Simulation summary

| Formula | Space group | Case | Functional | Remark | Result | expt. |
|---|---|---|---|---|---|---|
| MgCdSn2O6 | R3 | -1% uniaxial strain along [1-100] | MACE-MPA-0 (machine-learned potential) | - | E(ε) − E(0) 0.744 meV atom⁻¹; uniaxial stress σ (positive in tension) -1.909 GPa | - |
| trigonal ordered Ga0.5Al0.5P | #156 | -0.8% [0001] uniaxial strain | r2SCAN | - | mean atomic volume 20.3 A^3/atom | - |
| tetragonal ordered Hf0.5Zr0.5C | #123 | - | r2SCAN | - | density of electronic states g(E) within roughly 0.2 eV on either side of the Fermi level 0.120 states/eV per atom | - |
| orthorhombic DyLaNi2C4 | #38 | - | SevenNet-l3i5 (machine-learned potential) | - | GH 58.83 GPa; Young's modulus (Voigt–Reuss–Hill average) 155.7 GPa | - |
| orthorhombic Hf2MoCN2 | #44 | - | PBE | - | E_f -1.10 eV atom⁻¹ | - |
| ordered In0.5Ga0.5S | - | atomically thin sheet | PBE+D3(BJ) | doubtful | EA 4.74 eV | - |
| ordered GeS0.5Se0.5 | - | atomically thin sheet, strained +4% along both in-plane axes | PBEsol | without LO-TO splitting | ω_max(Γ) 323 cm⁻¹ | - |
| trigonal Sc2Ge2Te5 | #164 | - | rev-vdW-DF2 | doubtful | mh* (harmonic average over directions) 0.646 m0 | - |
| Al2TaNbO8 | Cm | -3% uniaxial strain along [010] | SevenNet-l3i5 (machine-learned potential) | - | E(ε) − E(0) 8.596 meV atom⁻¹; uniaxial stress σ (positive in tension) -7.514 GPa | - |
| orthorhombic Fe3Pd2 | #69 | at the lattice parameters of Fe3Co2 | TPSS | - | magnetization M 1.42 μB/atom | - |
| LaTiAl2O6 | P4/mmm | - | SevenNet-0 (machine-learned potential) | - | mean atomic volume 10.2 A^3/atom | - |
| monoclinic V2CrTa3C6 | #12 | (100) plane strained biaxially by +2.4%, remaining dimensions unchanged | PBEsol | doubtful | E(ε) − E(0) 25.70 meV atom⁻¹ | - |
| orthorhombic TiTa | #65 | -1.6% [100] uniaxial strain | EAM (force field) | without LO-TO splitting | ω_max(Γ) 245 cm⁻¹ | - |
| orthorhombic NiPt | #44 | - | PBEsol | - | density of electronic states g(E) within roughly 0.2 eV on either side of the Fermi level 1.586 states/eV per atom; spin polarisation near the Fermi level -46.04 %; max. atomic spin moment ms 0.769 μ_B | Ni0.5Pt0.5 (alloy, Fm-3m): ordered moment 0.28 μB (for Ni, magnetic diffuse neutron scattering) |
| trigonal GaAl2As3 | #156 | -1.6% [1-100] uniaxial strain | PBEsol | - | cell parameter a 3.971 Å; lattice parameter c 9.854 Å; ρ 4.254 g/cm^3; mean nearest-neighbor separation 2.442 Å; shortest As–neighbor distance in the first coordination shell 2.442 Å; longest center-to-vertex distance in the As coordination polyhedron 2.462 Å | - |
| Li2LuCl5 | I4/m | - | MACE-MPA-0+D3(BJ) (machine-learned potential) | - | mean atomic volume 23.4 A^3/atom | - |